Computed values

According to r2SCAN+D3(BJ)-ATM, sodium on the calcium site (Na_Ca) in LiCa3SbO6 (space group R-3c, No. 167) (1 in 12) has a substitution energy of 5.1 eV. At the SCAN0 level, a neutral P interstitial in RaIn2P2 (space group P63/mmc) (30-atom cell) shows a net spin moment of the cell of 1 μB and a largest spin moment on one atom of 0.257 μB. At the DFT (PBEsol) level, Rb2Cu2HfTe4 (space group C2/m, No. 12) shows a density of states within about 0.4 eV of the Fermi level of 0.145 states/eV per atom, a shear modulus (Hill average) of 18.91 GPa, a Young's modulus (Hill average) of 47.68 GPa and a Poisson's ratio (Hill average) of 0.261. According to HSE03, carbon on the nitrogen site (C_N) (site 2 of 4) in Ga5N4As (space group R3m, No. 160) (1 in 16) has a density of states within about 0.4 eV of the Fermi level of 0.053 states/eV per atom. According to DD-r2SCANH, neutral aluminum on the lead site (Al_Pb) (site 2 of 2) in NaAlPb2O6 (space group R3, No. 146) (40-atom cell) (remark: doubtful) has a theoretical widest gap near the Fermi level of 1.149 eV. According to r2SCAN-L, Sr2Ir4SnSb3 (space group P-4m2, No. 115) has a density of states within about 0.4 eV of the Fermi level of 0.557 states/eV per atom. According to DFT (PBEsol), YRhSb (space group F-43m, No. 216) has a lowest optical phonon at the zone centre (negative if imaginary) of 123.1 cm⁻¹. At the hybrid DFT (HSE06) level, nickel on the iridium site (Ni_Ir) in BaIrO5 (space group P-1, No. 2) (1 in 4) shows a net spin moment of the cell of 3 μB and a largest spin moment on one atom of 0.879 μB. According to hybrid DFT (HSE06), a neutral yttrium monovacancy (V_Y) (8-fold site) in Y5Sb3 (space group P63/mcm, No. 193) (32-atom cell, Sb-rich) (remark: doubtful: it includes the strain energy of another functional's geometry) has a formation energy of -0.9 eV. At the HSE06+D3(BJ) level, a neutral N interstitial in VNCl4 (space group P-1) (36-atom cell) shows a theoretical widest gap near the Fermi level of 2.366 eV, a theoretical gap between filled and empty levels of 2.366 eV, a net spin moment of the cell of 3 μB and a largest spin moment on one atom of 1.855 μB. According to DFT (r2SCAN), LiSrAs (space group Pnma) has a volume of 23 Å³ per atom. Measurements on it find a volume of 23.13 Å³/atom (295 K, diffraction). At the PET-MAD-S 1.6 (machine-learned potential) level, a neutral Se vacancy (site 2 of 3) in Mg2Zn4Se3Te3 (space group Cm) (36-atom cell, from the pure elements) shows a formation energy of 4.1 eV. At the DFT (PBEsol) level, the neutral magnesium self-interstitial (Mg_i) in CaMg6Y2 (space group P-31m, No. 162) (54-atom cell, from the pure elements) shows a formation energy of 0.7 eV. At the DFT (r2SCAN) level, O substituting for C in AlNbCN (space group P3m1) (1 in 9) shows a substitution energy of -4.4 eV. According to hybrid DFT (HSE06), MnNiN2 (space group I-42d, No. 122) has a density of states within about 0.4 eV of the Fermi level of 0.530 states/eV per atom. At the rVV10 level, neutral titanium on the manganese site (Ti_Mn) in Ti2MnTe6 (space group P-3m1, No. 164) (36-atom cell, from the pure elements) shows a formation energy of -1.2 eV. At the DFT (PBEsol) level, ordered AuCu2Mg0.5Zn0.5 (space group C222, No. 21) shows a volume of 14 Å³ per atom. At the SOGGA level, VWGeSi3 (space group P4mm) shows a density of states within about 0.4 eV of the Fermi level of 0.315 states/eV per atom. At the DFT (r2SCAN) level, Ag substituting for Pd in PdAu2Sn3 (space group R-3c) (1 in 4) shows a density of states within about 0.4 eV of the Fermi level of 0.341 states/eV per atom. At the hybrid DFT (HSE06) level, iron on the copper site (Fe_Cu) (site 2 of 3) in Ca2Cu4AlGe3 (space group C222, No. 21) (1 in 12) (remark: doubtful) shows a net spin moment of the cell of 3.217 μB. At the hybrid DFT (HSE06) level, a neutral Cs vacancy in CsZnAs (space group P-6m2) (36-atom cell, from the pure elements) (remark: doubtful: it includes the strain energy of another functional's geometry) shows a formation energy of 1.7 eV. At the hybrid DFT (HSE06) level, phosphorus on the nitrogen site (P_N) (site 1 of 3) in Mg2TiSiN4 (space group Pmn21, No. 31) (1 in 16) shows a lattice constant a of 6.409 Å, a lattice constant b of 5.785 Å, a lattice constant c of 5.113 Å, a mean distance from the doped site to its 4 nearest neighbours of 2.288 Å and a change in volume per atom of 3.777 %. According to DFT (r2SCAN), Sn2Ge4Te5S (space group Pm, No. 6) (remark: doubtful: the gap is so narrow that the bands may be inverted) has a hole mass (harmonic mean over directions) of 0.303 m_e. At the hybrid DFT (HSE06) level, SnSiS3 (space group R3c) shows a theoretical band gap of 1.5 eV. According to DFT (r2SCAN), the (010) surface of NiIn2 (space group Fddd) (4.7 Å film) (remark: doubtful: the k-mesh, or the interpolation on it, may be too coarse) has a work function of 4.2 eV. At the DFT-LDA level, the (100) surface of CsRb2MgBr5 (space group Immm) (7.9 Å film) (remark: doubtful: it includes the strain energy of another functional's geometry) shows a surface energy of 0.2 J/m². According to r2SCAN+rVV10, manganese on the germanium site (Mn_Ge) (site 1 of 5) in Ge7C (space group Pmm2, No. 25) (1 in 56) (remark: doubtful: it includes the strain energy of another functional's geometry) has a substitution energy of 1.0 eV. At the DFT (r2SCAN) level, MnFe5Ni (space group I4mm) shows a magnetic moment of 2.4 μB per atom. At the r2SCAN-L level, SrCO3 (space group P21/m) shows a hole mass (harmonic mean over directions) of 2.103 m_e. At the sX-LDA level, the (001) surface plane of HfGeO4 (space group P21212, No. 18) (11.0 Å film) shows a theoretical smallest direct gap of 3.248 eV. At the DFT-LDA level, CsAlCl4 (space group Pnma, No. 62) shows a theoretical smallest direct gap of 4.973 eV. According to DFT-LDA, vanadium on the molybdenum site (14-fold site) in Mo4Co3 (space group P6/mmm, No. 191) (25% V) (remark: doubtful) has a density of states within about 0.4 eV of the Fermi level of 0.975 states/eV per atom.